tetragonal VGeO₄ (I-4, no. 82), -3% strain applied along the [001] axis / PBEsol (remark: without LO-TO splitting) / highest optical phonon frequency at Γ 833 cm-1
Ca2FeO3 (Immm), on the lattice of Sr2FeO3 / HSE06 (remark: doubtful; without LO-TO splitting) / highest optical phonon frequency at Γ 558 cm-1
Al6N2P3As (P3m1) / MACE-MPA-0 (machine-learned potential) (remark: without LO-TO splitting) / highest optical phonon frequency at Γ 681 cm-1
alpha-VIr / PBEsol (remark: without LO-TO splitting) / highest optical phonon frequency at Γ 335 cm-1
cinnabar mercury telluride, +2.4% shear deformation between [11-20] and [0001] / optB88-vdW (remark: without LO-TO splitting) / highest optical phonon frequency at Γ 158 cm-1 [measured: HgTe (zinc blende, F-43m): highest zone-centre phonon = 116 cm⁻¹ (film, 1.5 K, resonant Raman scattering)]
orthorhombic NH₄At (Imm2, no. 44), (001)-plane biaxial strain: +2% / N12 (remark: without LO-TO splitting) / highest optical phonon frequency at Γ 3399 cm-1
cubic TiNH (F-43m, no. 216), fixed ZrNH cell / HSE06 (remark: without LO-TO splitting) / highest optical phonon frequency at Γ 868 cm-1
Ag3In2Ge (P6/mmm) / r²SCAN (remark: without LO-TO splitting) / highest optical phonon frequency at Γ 199 cm-1
Ta3NbW2 (P4/mmm) / PBEsol (remark: without LO-TO splitting) / highest optical phonon frequency at Γ 211 cm-1
cubic IrGe (P2₁3, no. 198) / PBEsol (remark: without LO-TO splitting) / highest optical phonon frequency at Γ 224 cm-1
monoclinic Sr₂SnO₂SeS (Cm, no. 8), (100)-plane biaxial strain: +0.5% / PBEsol (remark: without LO-TO splitting) / highest optical phonon frequency at Γ 575 cm-1
hexagonal CsKPdGe₂ (P-6m2, no. 187), (10-10)-plane biaxial strain: -1% / SOGGA (remark: without LO-TO splitting) / highest optical phonon frequency at Γ 411 cm-1